Simulation summary

At the DFT-PBEsol level, Sr₂CuCoSi₂ [P-4m2] shows a transverse speed of sound in a polycrystal of 2.226 km/s and an elastic Debye temperature of 259.1 K.
According to MACE-MPA-0 (machine-learned potential), InAlGaAs₂Sb [Cm] has a longitudinal speed of sound in a polycrystal of 4.117 km/s, a transverse speed of sound in a polycrystal of 2.196 km/s and an elastic Debye temperature of 241.6 K.
According to MACE-MPA-0 (machine-learned potential), Hf₂NbC₃ [P-3m1] (+0.8% strain applied along the [0001] axis) (remark: without LO-TO splitting) has a highest zone-center phonon frequency of 633 cm-1.
According to SevenNet-l3i5 (machine-learned potential), LiZnP [F-43m] (-3% biaxial strain in the (111) plane) has a volume of 15.2 Å³/atom. Experimentally, unstrained LiZnP (F-43m) has a volume of 16.08 Å³/atom (diffraction).
At the MS-B86bl level, Ta2B [R3m] shows a calculated band gap of 0.00 eV. Measurements on Ta2B (C16 (Al2Cu type), I4/mcm) find a band gap of 0 eV (a metal, no gap).
At the vdW-DF3-opt1 level, MgHg2Zn3Te6 [P3m1] (-2.4% uniaxial strain along [0001]) shows a volume of 31.0 Å³/atom.
According to OFR2, Sn₂PbSi [I-42d] (-1% strain applied along the [110] axis) has a density of states within about 0.2 eV of the Fermi level of 0.060 states/eV per atom.
At the PET-MAD-S 1.6 (machine-learned potential) level, Hf3N [R-3c] shows a shear modulus (Hill average) of 94.84 GPa, a Young's modulus (Hill average) of 233.0 GPa, an elastic constant C11 of 256.1 GPa, an elastic constant C12 of 87.44 GPa, an elastic constant C13 of 75.17 GPa and an elastic constant C33 of 299.9 GPa.
At the r2SCAN+rVV10 level, CoPt2Sn [P4/mmm] (remark: not the ground state) shows a density of states within about 0.2 eV of the Fermi level of 0.391 states/eV per atom, a mean Fermi velocity of 4.772 10⁵ m/s, a spin polarisation near the Fermi level of -20.55 % and a largest spin moment on one atom of 1.899 μB.
According to DFT-PBEsol, hafnium diselenide (HfSe₂) [Pbca] has a volume of 21.9 Å³/atom.
At the hybrid DFT (HSE06) level, rock salt yttrium nitride [Fm-3m] shows a volume of 14.5 Å³/atom. In the lab, it shows a volume of 14.50 Å³/atom (diffraction).
According to MACE-MPA-0 (machine-learned potential), BaCo₂Ge₂ [I4/mmm] has a volume of 20.4 Å³/atom.
At the PET-OMAD-S (machine-learned potential) level, TiNbGe [P-62m] shows a bulk modulus of 152 GPa.
According to DD-RSH-CAM+SOC, Ba₃As₅PN₈O₆ [P1] has a calculated band gap of 6.08 eV.
According to DFT (LDA), YAlF₆ [Fm-3m] ((001) in-plane biaxial strain of -1.5%) has a calculated band gap of 7.35 eV.
According to DFT (LDA), NiSi2P3 [Imm2] (+3% uniaxial strain along [100], other dimensions held) has a density of states within about 0.2 eV of the Fermi level of 0.272 states/eV per atom and a uniaxial stress, positive in tension of 5.192 GPa.
At the DFT (r2SCAN) level, MgYPt₄ [F-43m] shows a formation energy of -0.98 eV/atom.
According to DFT (r2SCAN), MnGa₄ [Im-3m] (ε_biax = +2% in the (111) plane, all other strains zero) has a net magnetic moment of 0.00 μB/atom.
According to DFT-PBEsol, CrB-type molybdenum monoboride ((001) in-plane biaxial strain of -1.6%) (remark: without LO-TO splitting) has a highest zone-center phonon frequency of 683 cm-1.
At the DFT (r2SCAN) level, TiZrNb2Si2 [I4mm] shows a lowest optical phonon at the zone centre (negative if imaginary) of 139.1 cm⁻¹.
According to DFT-PBEsol, MgLaPdSi₂ [I-4m2] has a lowest optical phonon at the zone centre (negative if imaginary) of 116.3 cm⁻¹, a resistivity from phonons at 300 K (in the basal plane) of 14.17 μΩ cm, a resistivity from phonons at 300 K (along c) of 20.20 μΩ cm, an electron-phonon coupling constant λ of 0.198 and an electrons' mean free path at 300 K of 15.16 nm.
At the SCAN level, strontium carbonate (SrCO₃) [R3m] (-0.75% strain applied along the [0001] axis) shows a volume of 12.6 Å³/atom. Experiment gives unstrained SrCO3 (Pnma) a volume of 12.95 Å³/atom (diffraction).
According to r2SCANh, ordered Si₂.₅Ge₀.₅C₂ [I-4] has a volume of 12.0 Å³/atom.
According to rVV10+SOC, Hf₂WS₃Te₃ [P3m1] has a density of states within about 0.2 eV of the Fermi level of 0.355 states/eV per atom.
At the DFT (r2SCAN) level, RuAl2 [Fddd] (-3% biaxial strain in the (001) plane) shows a volume of 13.1 Å³/atom.
According to DFT (r2SCAN), MgZnO2 [R-3m] (+5.4% shear strain between [0001] and [11-20]) has a calculated smallest direct gap of 3.626 eV. Experimentally, MgZnO2 (alloy, P63mc) has a band gap of 4.5 eV (film).
At the hybrid DFT (HSE06) level, NaGaO2 [R-3m] shows a calculated band gap of 2.58 eV.
At the DFT-PBEsol level, RhCuAg4 [Pmmm] shows a density of 10.85 g/cm³, a mean distance to the nearest neighbour of 2.739 Å, a lattice constant a of 2.761 Å, a lattice constant b of 3.921 Å, a lattice constant c of 8.456 Å and a mean distance from the Cu site to its 12 nearest neighbours of 2.764 Å.
According to DFT-PBEsol, Ag10InSn [C2/m] (-3% biaxial strain in the (001) plane) has a volume of 17.3 Å³/atom.
According to SevenNet-0+D3(BJ) (machine-learned potential), Sc₂Ti₄O₁₁ [C2/m] has a volume of 11.9 Å³/atom.
According to optPBE-vdW, SnGe₂Pb₂ [Imm2] has a volume of 34.4 Å³/atom.
According to rVV10, Hf2Sn3S4Se6 [P3m1] has a bulk modulus of 36 GPa.